O-deficient, N-doped tetragonal ZrO2 (P42/nmc) with 3.12% N on anion sites and 1.56% compensating vacancies on O sites, clamped to the polar phase's (001) plane at +2% biaxial strain, in its own lowest orientation, Zr32O61N2 cell by r2SCAN (remark: the same calculation in r2SCAN+rVV10 missed its lab check; the tetragonal cell is distorted, and is tetragonal only on average) → ε_r^S (static, mean) 19.3, strain-clamped static relative permittivity normal to the film, fourfold axis perpendicular to the film normal 21.1, lowest eigenvalue of the clamped static dielectric tensor 15.2, intermediate principal low-frequency dielectric constant at constant strain, ionic plus electronic 20.8, highest principal component of the static clamped-strain permittivity 21.8
amorphous SiO2 with 4.1 OH per nm², reaction O-H* + Si(NCO)4 → O-Si(NCO)3* + HNCO, 1.45 nm² cell, gas at 10 Pa by transition-state theory on rev-vdW-DF2//r²SCAN+rVV10 (remark: not checked against measurements; one patch of a glass that a learned potential made; the slab has a lower form) → E_a for desorption of the gaseous product (Arrhenius, 250 °C) 0.42 eV, log10 k_des (k_des in s⁻¹) for the gaseous product at 250 °C 12.7
amorphous 4:1:1 indium-gallium-zinc oxide, O atom (bonded to 4 In; 3.33 Å from the defect) at an O vacancy (charge +2; the missing O was bonded to 4 In; nearest metals In at 2.2 Å, In at 2.2 Å, In at 2.7 Å, In at 3.4 Å and In at 3.7 Å) by LAK on r²SCAN geometries (remark: such values missed their lab check; a learned potential made the glass; includes a lasting rearrangement of the glass) → nuclear quadrupole coupling constant C_Q of ¹⁷O -2.11 MHz
a-Al2O3 with a surface OH coverage of 7.2 per nm², full inhibitor layer of trimethoxy(phenyl)silane (bound by SiPh(OMe)3 + H* → SiC8H11O2* + CH4O), 1.11 nm² cell, 2.7 molecules per nm² by r²SCAN+rVV10 (remark: one patch of a glass that a learned potential made; sensitive to the site; the full layer is bonded otherwise than a lone molecule; the slab has a lower form) → diameter of the largest hole left once the weakest-bound molecule is removed 3.9 Å, van der Waals footprint of the molecules as a fraction of the surface area 0.93, maximum pinhole diameter 1.8 Å, mean vertical distance from the surface to the molecules' topmost atoms 6.5 Å
W(110) (clean surface), reaction MoO2Cl2 → MoO2Cl2* (between the inhibitors) at a full inhibitor layer of acetylacetone (enol) (bound by Hacac → C5H7O2* + ½ H2; 2.7 per nm²), 1.48 nm² cell, gas at 10 Pa by transition-state theory on r²SCAN+rVV10 (remark: not checked against measurements; from a constrained structure, not a true saddle; the top may be a constrained point on the way into the layer; with estimated vibrations) → log10 of the net rate per site in s⁻¹ at 250 °C, ignoring competing reactions 0.7, log10 of the net rate per site in s⁻¹ at 400 °C, ignoring competing reactions 0.4, log10 of the net rate per site in s⁻¹ at 550 °C, ignoring competing reactions 0.3
gaseous tetrakis(tert-butoxo)titanium (Ti(OtBu)4), C atom (bonded to 3 H and C; one of 12 alike), isolated molecule by r²SCAN ΔSCF on r²SCAN+rVV10 geometries → carbon 1s ionisation energy referred to the vacuum level and calibrated against one measured line 290.04 eV, C 1s chemical shift referenced to the carbon atom bonded to 4 H in the free CH4 molecule -0.80 eV, initial-state C 1s chemical shift referenced to C bonded to 4 H atoms in the free CH4 molecule 0.13 eV, screening contribution to the C 1s binding energy shift with respect to C bound to 4 H atoms in gaseous CH4 -0.93 eV
bare NiSi(010), in the setting Pnma, whose b is the shortest axis, C atom (in C5CrO5; bonded to O and Cr; one of 4 alike) of reacted Cr(CO)6 (split into C5CrO5 (on Ni and Si) and CO (on Ni)), coverage 0.89 per nm² by r²SCAN ΔSCF on r²SCAN+rVV10 geometries (remark: its lab check passed, but had no case like this; the thin slab distorts; the surface is metastable, as it has a lower form; other products may be lower) → binding energy of the C 1s photoemission line (zero at the Fermi level, calibrated using one measured line) 286.26 eV
Na2Tl (space group C2221), axes a < c < b by r2SCAN → a-axis length 8.842 Å, unit cell dimension b 13.886 Å, c 11.604 Å [expt.: a = 8.88, b = 13.935, c = 11.693 Å (diffraction, on the paper's own axes)]
MoOCl4···C6H5OH reactant complex on the gas-phase pathway to MoO(OC6H5)Cl3 + HCl, singlet; second reactant: a molecular model of a phenolic hydroxyl; surface modeled: an oxidised carbon mask, or a resist by ωB97X-D3(BJ) → S − S(separated reactants) at 298 K and 1 bar -159.3 J/(mol K), sum of Hirshfeld charges on the atoms of the first reactant -0.11 e
NF3 precursor or reactant on a fluorinated hexagonal wurtzite ZnO(10-10) surface with 11.9 fluorine atoms per nm², coverage 0.75 per nm², reacted: split into NO (with O from the surface, unbound) and 3 × F (on Zn), 3 F-N bonds opened by rev-vdW-DF2//r²SCAN+rVV10 (remark: not checked against measurements; the surface is metastable, as it has a lower form; other products may be lower) → reactive adsorption energy from the gas (negative if exothermic) -3.93 eV
amorphous 1:3:2 indium-gallium-zinc oxide, O atom (bonded to 2 In and 1 Ga; 2.99 Å from the defect) at interstitial H (charge -1; as a hydroxyl; nearest metals Ga at 2.4 Å, Ga at 2.5 Å, Ga at 2.5 Å, Ga at 2.7 Å and In at 3.3 Å) by r2SCAN (remark: not checked against measurements; a learned potential made the glass; it may ionize in a larger cell; metals trap two of the electrons, and in HSE06 such forms are almost never as stable as charge +1; without the cell's charged background, about 0.2 eV higher per unit of positive charge; with the core hole its sign may differ) → initial-state O 1s core-level shift (CLS) from the mean O binding energy in the defect-free film -0.57 eV, initial-state O 1s core-level binding energy shift relative to the same atom in the defect-free structure -0.59 eV
β-Ga2O3 (space group C2/m), W on Ga's site, on the Ga site with 6 O neighbours at a mean 2.00 Å, net spin 2 μB at charge +1 and 3 μB at charge 0 by r2SCAN (remark: one charge would lose its carrier to a band; from an extrapolated curve; such barriers missed their lab check, and real ones can be far lower) → E_b,n (classical, CC diagram, q = +1 before capture) 0.31 eV, activation barrier for capture of an electron at charge +1, Marcus model 0.31 eV
H2O2-mediated oxidation of the SiGe model compound GeH(SiH3)F–H at the Ge–H bond in water, 3 further explicit waters, etchant at 1 mol/L, an alternative to the lowest path found, one-step oxidation by LC-ωPBE-D3(BJ)/SMD//B3LYP-D4 (remark: this method missed its lab check; ωB97M-V's barriers for Ge and SiGe are far above those from measured etch rates) → Gibbs free energy barrier at 25 °C (largest rise from the reactants or any preceding minimum) 196.0 kJ mol⁻¹
product complex of the gas-phase reaction Mo(N(CH3)2)4 + SiH3NHSiH3 → Mo(N(SiH3)2)(N(CH3)2)3 + HN(CH3)2, singlet; second reactant: a molecular model of an imide bridge; surface modeled: silicon nitride by ωB97X-D3(BJ) → interatomic distance R(Mo-N) for the bond cleaved during the reaction 2.49 Å, Mo-N MBO (bond broken on reaction) 0.25, interatomic distance R(H-N) for the bond cleaved during the reaction 2.83 Å, H-N MBO (bond broken on reaction) 0.00, separation of the molybdenum and nitrogen atoms between which the reaction forms a bond 2.02 Å, molybdenum-nitrogen bond order from Mayer analysis for the bond that the reaction forms 0.70
gaseous CoF(CO)3, name: tricarbonylfluorocobalt by PBE0-D3(BJ)//ωB97X-D3(BJ) (remark: not checked against measurements; the double hybrid and the other functionals disagree; a ground state's spin is unsure) → vertical electron affinity (VEA) 1.02 eV
AlN (wurtzite), Zn content 12.5% and Sn content 12.5% of cation sites, stress-free, one quasi-random Al36Zn6Sn6N48 cell by r²SCAN+rVV10 → mean Z* of Al normal to the c axis 2.58 e, mean Born dynamical charge of Al along [0001] or [001] (c axis) 2.71 e, mean Z* of Sn normal to the c axis 3.22 e, mean Born dynamical charge of Sn along [0001] or [001] (c axis) 3.49 e, mean Z* of Zn normal to the c axis 1.82 e, mean Born dynamical charge of Zn along [0001] or [001] (c axis) 1.97 e